Q: What does DFT-PBEsol give for a free-standing 2D crystal of MoSSe (+0.75% uniaxial strain in its plane, at right angles to a shortest lattice vector)?
A: The electron band mass is 0.51 m₀.

Q: What does DFT-PBE give for Y6Co5In2Ga15 (C2/m)?
A: The magnetic moment per atom is 0.03 μ_B/atom.

Task: estimate the PET-OMat-S (machine-learned potential) result for Sn3GeSi (R3m) (-2% biaxial strain in the (0001) plane).
Answer: mean atomic volume 29.5 Å^3/atom

Task: estimate the DFT-PBEsol result for double perovskite Ba2CaTeO6 (at 3 GPa) (remark: doubtful).
Answer: reciprocal of the direction-averaged inverse hole effective mass 1.401 m₀

Task: estimate the DFT-PBEsol result for GaAlNAs (P3m1) (-3% biaxial strain in the (0001) plane, other dimensions held).
Answer: DOS within ~0.2 eV of EF 0.164 states/eV per atom, strain energy Es 22.40 meV per atom and average in-plane normal stress (+ tensile, − compressive) -7.786 GPa

Task: estimate the DFT-PBEsol result for YNi2Si2 (I4/mmm).
Answer: mean atomic volume 14.6 Å^3/atom
In the lab, YNi2Si2 (I4/mmm) shows a volume of 14.97 Å³/atom (diffraction).

Task: estimate the DFT (r2SCAN) result for ordered WGe0.5Si0.5 (P-6m2).
Answer: θD from the mean sound velocity 406.5 K

Q: What does DFT (r2SCAN) give for NbWCN (Pmm2) (-4.5% biaxial strain in the (010) plane, other dimensions held) (remark: without LO-TO splitting)?
A: The highest Γ-point phonon frequency is 765 cm⁻¹.

Q: What does DFT-PBE give for NiAs-type NiS (-0.75% uniaxial strain along [1-100])?
A: The DOS within ~0.2 eV of EF is 0.661 states/eV per atom, the Fermi velocity averaged over the Fermi surface is 3.306 10⁵ m/s, the strain energy Es is 0.132 meV per atom and the σ (uniaxial, tension positive) is -0.514 GPa.

Task: estimate the MS2 result for HfZrMo2Si2 (Pmc2_1) (+1.6% biaxial strain in the (001) plane, other dimensions held).
Answer: DOS within ~0.4 eV of EF 0.453 states/eV per atom

Task: estimate the PET-OMat-S (machine-learned potential) result for Pd6Ge2Si (P-6).
Answer: mean atomic volume 15.2 Å^3/atom

Q: What does DFT-PBEsol give for Ti3Nb2N5 (R-3m) (+1.6% biaxial strain in the (10-10) plane)?
A: The lattice parameter a is 2.991 Å, the lattice constant c is 38.12 Å, the ρ is 6.649 g/cm3, the average distance from each atom to its closest neighbor is 2.129 Å, the shortest center-to-vertex distance in the N coordination polyhedron is 2.093 Å and the maximum distance from N to its first-shell neighbors is 2.214 Å.

Task: estimate the DFT-PBE result for NbVO4 (Cmmm) (+2.25% biaxial strain in the (001) plane) (remark: not the ground state).
Answer: magnetic moment per atom 0.00 μ_B/atom

Task: estimate the DFT-PBE result for zinc-blende GaBi (on the lattice of GaSb).
Answer: average distance from each atom to its closest neighbor 2.692 Å and average distance from the Bi site to its 4 nearest neighbors 2.692 Å

Q: What does DFT-PBE give for ordered Si0.5Ge0.25Sn0.25 (P3m1) (+0.8% uniaxial strain along [11-20])?
A: The mean atomic volume is 25.1 Å^3/atom.

Q: What does DFT-PBEsol give for Zr2TiVSi4 (Pmm2) (at 12 GPa)?
A: The mean atomic volume is 14.7 Å^3/atom.

Q: What does PBEsol+D3 give for CSiO4 (I4_1md) (+1.2% uniaxial strain along [110])?
A: The electron band mass is 0.51 m₀.

Task: estimate the DFT-PBEsol result for TiAlC2 (P4/mmm).
Answer: θD from the mean sound velocity 811.4 K

Task: estimate the PET-MAD-S 1.6 (machine-learned potential) result for Y2InN3 (P-3m1).
Answer: formation energy per atom -1.34 eV/atom

Q: What does r²SCAN+rVV10 give for BaSr2Ge3O9 (P4/mmm)?
A: The theoretical electronic band gap is 0.49 eV.

Task: estimate the SevenNet-0 (machine-learned potential) result for Hf3VC4 (Pm-3m).
Answer: vL (polycrystal) 6.392 km/s, aggregate shear-wave velocity VS 3.624 km/s and θD from the mean sound velocity 527.3 K

Q: What does DFT (LDA) give for YScIn2N4 (R-3m)?
A: The theoretical electronic band gap is 1.83 eV.

Q: What does DFT-PBEsol give for W5GeSi9 (Imm2) (-1.2% uniaxial strain along [010])?
A: The maximum distance from W to its first-shell neighbors is 2.680 Å and the mean ε_trans is 0.247 %.

Task: estimate the rVV10 result for AlBSb2 (C2/m).
Answer: DOS within ~0.2 eV of EF 0.118 states/eV per atom